Calculated properties

Task: estimate the DFT-r2SCAN result for WCrCo2B2 (space group Pmn21).
Answer: volume 10 Å3/atom

Task: estimate the r2SCAN+D4 result for stibnite-type Bi2S3.
Answer: volume 25 Å3/atom
Measurements on it find a volume of 25.36 Å³/atom (diffraction).

Task: estimate the r2SCAN+rVV10 result for KTlHg2S4 (space group I222).
Answer: volume 27 Å3/atom

Task: estimate the DFT-r2SCAN result for AuVO3 (space group Cmcm).
Answer: volume 16 Å3/atom

Q: What does DFT-r2SCAN give for Hg2CdZnS4 (space group I-42m)?
A: The volume is 24 Å3/atom.

Task: estimate the DFT-r2SCAN result for AlTa4S8 (space group R3m).
Answer: volume 19 Å3/atom

Q: What does DFT-r2SCAN give for Sc4Hf2N5 (space group C2/m)?
A: The volume is 13 Å3/atom.

Task: estimate the DFT-r2SCAN result for KPd2 (space group P63/mmc).
Answer: volume 20 Å3/atom

Q: What does DFT-r2SCAN give for Ni3W7O20 (space group Cmmm)?
A: The volume is 11 Å3/atom.

Task: estimate the DFT-r2SCAN result for CaLaTaO4F2 (space group P-1).
Answer: volume 14 Å3/atom

Q: What does DFT-r2SCAN give for Co23OsPt8 (space group Amm2)?
A: The volume is 12 Å3/atom.

Task: estimate the DFT-r2SCAN result for K3Y3AgMgGaSe3S6 (space group P1).
Answer: volume 26 Å3/atom

Q: What does DFT-r2SCAN give for NaZr6Co3NiSiAs6 (space group P3m1)?
A: The volume is 19 Å3/atom.

Task: estimate the DFT-r2SCAN result for BiInO3 (space group Pnma).
Answer: volume 15 Å3/atom
Experimentally, it has a volume of 13.99 Å³/atom (diffraction).

Q: What does r2SCAN+rVV10 give for Na16Hg3Te8 (space group R3m)?
A: The volume is 31 Å3/atom.

Q: What does r2SCAN+rVV10 give for La2ThHfO7 (space group Cmcm)?
A: The volume is 15 Å3/atom.

Q: What does DFT-r2SCAN give for Ag3ZrO4 (space group C2/m)?
A: The volume is 16 Å3/atom.

Q: What does DFT-r2SCAN give for Re3TcGa2Al2Si4 (space group P4mm)?
A: The volume is 13 Å3/atom.

Task: estimate the DFT-r2SCAN result for Cs3Lu3HfO8 (space group P63/m).
Answer: volume 18 Å3/atom

Task: estimate the HSE06+D3 result for Rb3Mg2ZnAs3 (space group Cmcm).
Answer: volume 29 Å3/atom

Q: What does r2SCAN+rVV10 give for ordered Ge0.2Si0.8 (space group P41212)?
A: The volume is 21 Å3/atom.

Q: What does DFT-r2SCAN give for ordered Ge0.5Si0.5S2 (space group I-4)?
A: The volume is 23 Å3/atom.

Task: estimate the DFT-PBEsol result for Lu3AgCu2S6 (space group P31m).
Answer: volume 20 Å3/atom

Task: estimate the r2SCAN+rVV10 result for low-temperature phase MnBi (space group P63/mmc).
Answer: volume 24 Å3/atom
As measured, it has a volume of 24.50 Å³/atom (diffraction).